{"compound": "monoclinic sodium trihydrogen selenite", "space_group": "P21/c", "method": "LDA", "formation energy from the elements [eV per atom]": -1.3, "experimental value": "formation enthalpy = -1316.6 kJ/mol (single crystal, 298.15 K, solution/reaction calorimetry)"}
{"compound": "monoclinic zirconium dioxide", "method": "HSE06+D3", "G (polycrystalline average) [GPa]": 98.8, "tensile modulus (isotropic) [GPa]": 249, "isotropic Poisson ratio ν": 0.260, "stiffness matrix element C11 [GPa]": 316, "stiffness matrix element C12 [GPa]": 177, "stiffness matrix element C13 [GPa]": 72.5, "experimental value": "shear modulus = 97 GPa (baddeleyite), Young's modulus = 250 GPa (monoclinic), Poisson's ratio = 0.3 (monoclinic, ceramic)"}
{"compound": "hcp Y", "space_group": "P63/mmc", "method": "r2SCAN+D3", "longitudinal sound velocity [km/s]": 4.25, "transverse sound velocity [km/s]": 2.55, "Debye temperature θD [K]": 261, "experimental value": "longitudinal speed of sound = 4280 m/s (α), transverse speed of sound = 2420 m/s (α), Debye temperature = 248 K (calorimetric, low-temperature limit)"}
{"compound": "monoclinic Hg3Se2Br2", "space_group": "C2/m", "method": "AM05", "theoretical band gap [eV]": 1.6, "experimental value": "band gap = 2.22 eV (direct)"}
{"compound": "Cr3C2", "space_group": "Pnma", "method": "BLYP", "bulk modulus B [GPa]": 284, "experimental value": "bulk modulus = 292 GPa (powder, synchrotron XRD in a diamond anvil cell to 44.5 GPa)"}
{"compound": "ZnCo2O4", "space_group": "Fd-3m", "method": "r2SCAN+rVV10", "formation energy from the elements [eV per atom]": -1.5}
{"compound": "orthorhombic cesium lead bromide", "space_group": "Pnma", "method": "HSE06+D3", "formation energy from the elements [eV per atom]": -1.4}
{"compound": "rhombohedral PtTe", "space_group": "R-3m", "method": "optB86b-vdW", "cell length a [Å]": 3.990, "lattice constant c [Å]": 20.152, "experimental value": "a = 3.953, c = 19.794 Å (single crystal, 200 K, single-crystal X-ray diffraction)"}
{"compound": "tetragonal zirconium silicate", "space_group": "I41/amd", "method": "r2SCAN+D3", "volume per atom [Å³/atom]": 11, "experimental value": "volume = 10.88 Å³/atom (diffraction)"}
{"compound": "zincblende zinc selenide", "method": "LDA", "cell length a [Å]": 5.568, "experimental value": "a = 5.668 Å (sphalerite, 298 K)"}
{"compound": "Eu2ZnGe2OS6", "space_group": "P-421m", "method": "rVV10", "spin moment per Eu atom [μB]": 6.65}
{"compound": "hexagonal LaCu2", "space_group": "P6/mmm", "method": "r2SCAN", "formation energy from the elements [eV per atom]": -0.2}
{"compound": "magnetoplumbite (lead hexaferrite)", "method": "r2SCANh", "theoretical minimum direct band gap [eV]": 2.58}
{"compound": "cubic yttria", "space_group": "Ia-3", "method": "vdW-DF3-opt2", "theoretical minimum direct band gap [eV]": 4.11, "experimental value": "band gap = 5.6 eV (cubic)"}
{"compound": "RbSn2Br5", "space_group": "I4/mcm", "method": "r2SCAN", "formation energy from the elements [eV per atom]": -1.2}
{"compound": "rocksalt lithium fluoride", "method": "vdW-DF-cx", "longitudinal sound velocity [km/s]": 7.30, "transverse sound velocity [km/s]": 4.50, "Debye temperature θD [K]": 728, "experimental value": "longitudinal speed of sound = 7.323 km/s (isotropic speed), transverse speed of sound = 4.31 km/s, Debye temperature = 730 K (calorimetric, near 0 K, from T^3 law)"}